Calculated properties

compound & symmetry & case & method & remark & result & expt. \\
\hline
SnSi & Pmma, orthorhombic & (100) facet, slab thickness 6.3 Å, H-passivated & DFT-PBE & - & computed band gap E$_g$ 1.32 eV & - \\
hexagonal CdSe & - & (10$\bar{1}$0) facet, slab thickness = 7.6 Å & PBE+D3(BJ) & - & electron affinity (EA) 4.30 eV & CdSe (P63mc): electron affinity 4.87 eV (photoemission ionisation energy minus band gap) \\
TiNiSi2 & Pmn21 & (100) surface, 5.7 Å film & DFT-PBEsol & - & work function 4.49 eV & - \\
PtCu4 & R-3m & (10-11) surface, 9.1 Å film & DFT-PBEsol & - & average distance from each atom to its closest neighbor 2.470 Å; slab thickness between the outermost nuclei 8.154 Å; shortest interatomic contact 2.414 Å & - \\
alpha-GeSe & Pnma, orthorhombic & two-dimensional (2D) nanosheet, thickness 1 layer & HSE06@PBE & - & computed band gap E$_g$ 1.60 eV & GeSe (Pnma): band gap 1.26 eV (nanostructure, 4 layers, diffuse reflectance) \\
GaTeCl & Pnnm, orthorhombic & - & r2SCAN+D3(BJ) & - & average electron effective mass 0.48 m_e & - \\
TiSiO$_4$ & Imm2, orthorhombic & (110) facet, slab thickness = 14.6 Å & DFT-HSE06 & - & computed minimum direct band gap 1.962 eV & - \\
SiC$_7$ & P$\bar{4}$3m, cubic & - & MACE-MPA-0 (machine-learned potential) & - & V/N 6.8 Å³/atom & - \\
SnGe$_2$Si$_3$N$_8$ & C2/m, monoclinic & In$_{\mathrm{Ge}}$ defect, 12.5% In-doped & DFT-r2SCAN & doubtful: the moment doesn't fit the electron count, so bands are partly filled on this k-mesh & total spin moment per cell 0.778 μB; largest on-site spin moment 0.077 μB & - \\
Ni$_2$Co$_6$Si$_3$Ge & Pm, monoclinic & - & DFT-r2SCAN & - & DOS near E$_F$ (about ±0.4 eV) 0.545 states/eV per atom; near-E$_F$ spin polarization -28.82 %; largest on-site spin moment 1.196 μB; mixing enthalpy with respect to Pm Co$_3$NiGe$_2$ and Pm Co$_3$NiSi$_2$ 7.632 meV per atom & - \\
TiHfSe$_4$ & C2/m, monoclinic & two-dimensional (2D) nanosheet, N = 3 layers & rVV10 & - & DOS near E$_F$ (about ±0.2 eV) 0.194 states/eV per atom & - \\
InCu$_2$ScO$_4$ & P$\bar{3}$m1, trigonal & Sn$_{\mathrm{In}}$ defect, 1-in-4 doping, with -1% equibiaxial strain parallel to (0001) & DFT-r2SCAN & - & energy of substitution 1.29 eV & - \\
MoSn2S6 & C2/m & - & HSE03 & - & net magnetic moment μ 0.22 μB/atom & - \\
Bi$_2$BrI$_5$ & Cm, monoclinic & neutral Br$_{\mathrm{i}}$ defect, pure-element reservoirs, 24-atom supercell & DFT (LDA) & doubtful & ΔE$_f$ 0.16 eV & - \\
NiPtCo$_2$Fe$_2$ & Amm2, orthorhombic & (010) facet, slab thickness = 7.3 Å & DFT-PBEsol & - & surface energy γ 2.71 J/m2 & - \\
A-site-ordered perovskite Sn$_4$Cu$_3$SrO$_{12}$ & - & Fe$_{\mathrm{Cu}}$ defect, substituted fraction x = 1/6 & DFT-PBE & - & total spin moment per cell 9.074 μB; largest on-site spin moment 3.504 μB & - \\
wurtzite InP & P6$_3$mc, hexagonal & (11$\bar{2}$0) facet, slab thickness = 8.4 Å & PBEsol+D3(BJ) & - & computed band gap E$_g$ 1.45 eV & InP (P63mc): band gap 1.42 eV (nanostructure, 300 K, photoluminescence) \\
GeSi$_2$N$_4$ & P2$_1$/m, monoclinic & neutral Vac$_{\mathrm{N}}$ defect (site 2 of 4), 28-site supercell & PBE+D3(BJ) & doubtful & total spin moment per cell 0.500 μB; largest on-site spin moment 0.115 μB & - \\
GeSi$_5$N$_8$ & I$\bar{4}$, tetragonal & Bi$_{\mathrm{Si}}$ defect (site 2 of 2), substituted fraction x = 1/10 & DFT-r2SCAN & doubtful: it includes the strain energy of another functional's geometry & energy of substitution 6.39 eV & - \\
Al$_2$GaP$_3$ & Cc, monoclinic & (010) facet, slab thickness = 17.5 Å & optB88-vdW & - & electron affinity (EA) 4.38 eV & - \\
beta-AlGaO$_3$ & C2/m, monoclinic & (001) facet, slab thickness = 16.8 Å & DFT-PBE & - & electron affinity (EA) 5.54 eV & - \\
Ti$_2$SrBaO$_6$ & Pm, monoclinic & neutral O$_{\mathrm{i}}$ defect, pure-element reservoirs, 30-atom supercell & revPBE & doubtful: it includes the strain energy of another functional's geometry & ΔE$_f$ 2.45 eV & - \\
SnGeSeTe & R3m, rhombohedral & - & DFT-PBEsol & without LO-TO splitting & maximum zone-center phonon frequency (no LO-TO splitting) 165 cm^-1 & - \\
InBiPCl & R3m & - & SevenNet-l3i5+D3(BJ) (machine-learned potential) & - & V/N 27.1 Å³/atom & - \\
Hf$_4$N$_3$ & I4/mmm, tetragonal & - & DFT-r2SCAN & - & DOS near E$_F$ (about ±0.4 eV) 0.418 states/eV per atom & - \\
cubic LuH$_2$ & - & neutral C$_{\mathrm{i}}$ defect, supercell of 24 atoms, under lutetium-rich conditions & DFT (LDA) & doubtful: it includes the strain energy of another functional's geometry & ΔE$_f$ 1.32 eV & - \\
GaIn$_4$Sb$_5$ & R3m, rhombohedral & (11$\bar{2}$0) facet, slab thickness = 4.6 Å & MACE-MPA-0 (machine-learned potential) & - & surface energy γ 0.33 J/m2 & - \\
TiSi$_2$C$_3$ & P6$_3$mc, hexagonal & - & WC & - & computed maximum gap around the Fermi energy 1.093 eV; computed E$_{LUMO}$ − E$_{HOMO}$ 1.093 eV & - \\
CoSi$_2$ & I4/mmm, tetragonal & Al$_{\mathrm{Si}}$ defect, 1-in-16 doping, with -0.8% equibiaxial strain parallel to (001) & DFT-PBEsol & - & energy of substitution 0.39 eV & - \\
rock-salt AlAs & Fm-3m & (001) surface, 5.2 Å film & DFT-r2SCAN & - & DOS near E$_F$ (about ±0.2 eV) 0.419 states/eV per atom & - \\
TaW2MoSi8 & P2/m & - & DFT-r2SCAN & - & DOS near E$_F$ (about ±0.4 eV) 0.223 states/eV per atom & - \\
hcp Co & P6$_3$/mmc, hexagonal & (10$\bar{1}$0) facet, slab thickness = 6.5 Å & EAM (force field) & - & surface energy γ 2.44 J/m2 & Co (β (HCP), P63/mmc): mean surface energy 2.1 J/m² \\